crystal  space group  system  functional  result  measured
BaHgS2  Pmc21  -  r²SCANh  high-frequency relative permittivity 5.62; lowest Γ-point optical vibrational wavenumber 24 1/cm; highest zone-centre phonon wavenumber with the longitudinal-optical (LO) correction 370 1/cm  -
Hf₇O₁₆Sr₂  R-3  -  HSE06, of the electrons alone, at long wavelengths  optical birefringence 0.024; refr. index 2.000  -
GaPd₃Y₄  Pmm2  -  DFT-r2SCAN  mass per unit volume 6.81 g/cm³; energy relative to the most stable decomposition products 20 meV per atom; cohesive energy 4.81 eV atom⁻¹; DOS at the Fermi level 0.64 per eV per atom  -
GeNa₃Te₃  P2₁/c  -  r²SCANh  average volume per atom 32.0 Å^3/atom  -
KBaGa  P-3m1  -  DFT-r2SCAN  average volume per atom 50.2 Å^3/atom  -
Si₃Sn  P-4m2  -  DFT-r2SCAN  ΔEf 0.13 eV atom⁻¹  -
La2Zr2O5Se2  I4/mmm  (001) surface  DFT-r2SCAN  γ_surf 0.26 J m⁻²  -
C₂HfNb  R-3m  -  DFT-r2SCAN  ΔEf -0.89 eV atom⁻¹  -
KNO₂  Cm  -  rev-vdW-DF2  average volume per atom 18.3 Å^3/atom  volume = 18.41 Å³/atom (diffraction)
Ba2MgO3  C2/c  (001) surface  DFT-r2SCAN  γ_surf 0.78 J m⁻²  -
CuAsO3  R-3  -  DFT-r2SCAN  magnetic moment per atom 0.00 μB per atom  -
HgNiTh  Cmcm  -  DFT-r2SCAN  average volume per atom 21.7 Å^3/atom  -
Ag₂O₇Ra₄  P2₁/c  -  r²SCAN+U  r2SCAN+U phonon thermal conductivity in the a direction at room temperature from Boltzmann transport theory 2.01 W/m-K; r2SCAN+U phonon thermal conductivity in the b direction at room temperature from the Boltzmann transport equation 1.81 W/m-K; r²SCAN+U Boltzmann transport lattice thermal conductivity κ_lat along [001] at room temperature 1.81 W/m-K; maximum directional κL at room temperature from the r2SCAN+U phonon Boltzmann transport equation 2.04 W/m-K; phonon mean free path at 50% cumulative lattice thermal conductivity at room temperature (BTE, r2SCAN+U) 37.5 nm; r2SCAN+U BTE mean phonon thermal conductivity at room temperature neglecting phonon-isotope scattering 1.89 W/m-K  -
BGaPt₃  R32  -  DFT-r2SCAN  lowest principal value of ρe-ph at room temperature from the r2SCAN functional 33.92 uOhm cm  -
defect chalcopyrite CdGa2Se4  I-4  -  AMSET without the carriers' screening of phonons (r²SCAN's bands fitted to HSE06's, with spin-orbit coupling)  μp at 600 K from AMSET 10 cm²/Vs; maximum p-type power factor at 600 K from AMSET 9.5 μW/(cm K²); AMSET thermopower at 600 K for 10¹⁹ cm⁻³ hole doping 429 uV/K; p-type zT_max at 600 K for an assumed κ_lat 0.41; second-best-axis μp at 600 K computed with AMSET 10 cm²/Vs; hole POP scattering rate at 600 K (undoped crystal) 162.4 per ps  -
BaO₁₃Ti₆  P-1  -  r²SCANh  calculated Eg (direct) 4.07 eV; calculated fundamental gap including spin–orbit effects 4.04 eV; mass per unit volume 4.60 g/cm³; energy relative to the most stable decomposition products 2 meV per atom  -